Simulation summary

Calculations on cubic Sc6Al2CO (#225) with DFT (PBEsol) yield a V/N of 17.0 Å3/atom.

Calculations on trigonal VTa3CN3 (#156) with DFT-LDA yield a V/N of 10.1 Å3/atom.

Calculations on Li6TePo2 (Immm) with DFT (PBEsol) yield a V/N of 23.7 Å3/atom.

Calculations on rock-salt AlAs (#225) with HSE03 yield a V/N of 18.2 Å3/atom. As measured, AlAs (F-43m) has a volume of 22.67 Å³/atom (diffraction).

With r2SCAN+rVV10, we obtain for orthorhombic MgZn3S2Se2 (#38) a V/N of 21.7 Å3/atom.

With MACE-MPA-0 (machine-learned potential), we obtain for tetragonal NaLi2AgI4 (#121) (ε_[110] = -4.5%, uniaxial) a V/N of 36.9 Å3/atom.

With MACE-MPA-0 (machine-learned potential), we obtain for CaAu4P2 (R-3m) a V/N of 19.4 Å3/atom.

Calculations on tetragonal Cu2HgTiS4 (#121) with PET-OMat-S (machine-learned potential) yield a V/N of 20.6 Å3/atom.

Calculations on akimotoite (MgSiO3) (#148) with vdW-DF2 yield a V/N of 9.3 Å3/atom. Experiment gives MgSiO3 (R-3) a volume of 8.75 Å³/atom (diffraction).

Calculations on cubic Na3PSe4 (I-43m) with HSE06 hybrid DFT yield a V/N of 24.6 Å3/atom.

Calculations on IrF3 (R-3c) with PET-OMAD-S (machine-learned potential) yield a V/N of 12.1 Å3/atom. In the lab, it shows a volume of 12.13 Å³/atom (diffraction).

With DFT (PBEsol), we obtain for tetragonal Ca2Ag2SeTeF2 (#99) a V/N of 18.9 Å3/atom.

With HSE06 hybrid DFT, we obtain for hexagonal CoSn (#194) a V/N of 16.4 Å3/atom.

With PET-OMat-S (machine-learned potential), we obtain for tetragonal BP (#136) a V/N of 12.4 Å3/atom. When BP (F-43m) is measured, the volume is 11.77 Å³/atom (diffraction).

Calculations on LiAgB2Se4 (I-4) with MACE-MPA-0 (machine-learned potential) yield a V/N of 18.8 Å3/atom.

With WC, we obtain for pyrite-type PtBi2 (Pa-3) a V/N of 26.0 Å3/atom. As measured, PtBi2 (Pa-3) has a volume of 25.08 Å³/atom (diffraction).

With r2SCAN meta-GGA, we obtain for monoclinic BiAlO3 (#8) a V/N of 11.9 Å3/atom.

Calculations on tetragonal Mn3FeAl4 (#123) (biaxially strained by +1.5% in the (110) plane) with HSE03 (remark: doubtful: it relaxed to a cell whose proportions differ from the given one's by over 8%) yield a V/N of 14.9 Å3/atom.

With PET-MAD-S 1.6 (machine-learned potential), we obtain for cubic IrBiS (#198) a V/N of 19.8 Å3/atom.

With rVV10, we obtain for monoclinic C2HgN2Se2 (#14) a V/N of 21.5 Å3/atom.

With PBEsol+D3, we obtain for wurtzite ZnS (biaxially strained by -1% in the (10-10) plane) a V/N of 18.9 Å3/atom. In the lab, unstrained ZnS (P63mc) shows a volume of 19.81 Å³/atom (diffraction).

With rev-vdW-DF2, we obtain for MgB2GeN4 (I-42m) (+2.4% uniaxial strain along [100]) a V/N of 8.7 Å3/atom.

With DFT-LDA, we obtain for rhombohedral Cd2Hg2ZnSe5 (#160) (biaxially strained by -1.2% in the (10-10) plane) a V/N of 26.5 Å3/atom.

With r2SCAN meta-GGA, we obtain for tetragonal In2SiO (#122) a V/N of 21.2 Å3/atom.

Calculations on cubic ReO3 (#221) with SOGGA yield a V/N of 13.3 Å3/atom. When it is measured, the volume is 13.02 Å³/atom (diffraction).

With MACE-MPA-0 (machine-learned potential), we obtain for CrB-type YSi (#63) a V/N of 21.7 Å3/atom.

Calculations on α-Sn (Fd-3m) with GFN1-xTB (tight binding) yield a V/N of 34.4 Å3/atom. Experiment gives it a volume of 34.19 Å³/atom (diffraction).

Calculations on cubic BN (#216) (ε_[111] = +3.6%, uniaxial) with r2SCAN meta-GGA yield a V/N of 6.1 Å3/atom. In experiments on unstrained BN (F-43m), the volume is 5.91 Å³/atom (diffraction).

With DFT (PBEsol), we obtain for trigonal PbCr2O6 (#162) a V/N of 12.1 Å3/atom.

With HSE06+D3(BJ), we obtain for rhombohedral As4Se3 (#166) a V/N of 21.1 Å3/atom.

With DFT (PBEsol), we obtain for tetragonal AuCuIn4 (#123) (biaxially strained by +0.5% in the (110) plane) a V/N of 22.0 Å3/atom.

Calculations on orthorhombic Pb3ZnSSe3 (#38) with DFT (PBEsol) yield a V/N of 26.7 Å3/atom.